With vdW-DF-cx, we obtain for Zn₂NBr [No. 156] a second-order elastic constant C11 of 152.7 GPa, a second-order elastic constant C12 of 72.85 GPa, a second-order elastic constant C13 of 17.29 GPa, a second-order elastic constant C33 of 75.95 GPa and a second-order elastic constant C44 of -1.11 GPa. With GW (G₀W₀@PBE), we obtain for AgBr [Fm-3m] (on the lattice of AgCl) a calculated minimum direct band gap of 4.071 eV. In experiments on unstrained AgBr (phase not stated), the smallest direct gap is 4.44 eV (4.2 K, exciton peak plus binding energy, optical absorption). With PBE, we obtain for Mn₂Ta₂O₇ [No. 227] (magnetic moments reversed on every other (001) plane) a magnetic moment of 0.0 μB/atom. With PBEsol, we obtain for NbPdSi₂ [No. 11] (under an applied pressure of 6 GPa) an electronic density of states near the Fermi level (within about 0.2 eV) of 0.391 states/eV per atom. Calculations on Hf₂Ti₃N₅ [No. 166] (ε_biax = +2% in the (0001) plane, all other strains zero) with PBE yield an electronic density of states near the Fermi level (within about 0.2 eV) of 0.413 states/eV per atom, a total energy per atom referenced to zero strain of 15.18 meV per atom and an avg. in-plane stress (+ = tension) of 11.38 GPa. With r²SCAN, we obtain for MoSi2-type Hf₂Cu [No. 139] ((001) biaxial strain, ε = -0.8%) a volume of 18 Å3/atom. Experimentally, unstrained Hf2Cu (I4/mmm) has a volume of 18.64 Å³/atom (diffraction). Calculations on Nb4SSe7 [P3m1] (-3% biaxial strain in the (0001) plane, other dimensions held) with PBE+D3(BJ) yield an electronic density of states near the Fermi level (within about 0.4 eV) of 0.671 states/eV per atom, a total energy per atom referenced to zero strain of 25.52 meV per atom and an avg. in-plane stress (+ = tension) of -6.757 GPa. With PBEsol, we obtain for MnFePt₆ [No. 123] an E_form of -0.3 eV/atom.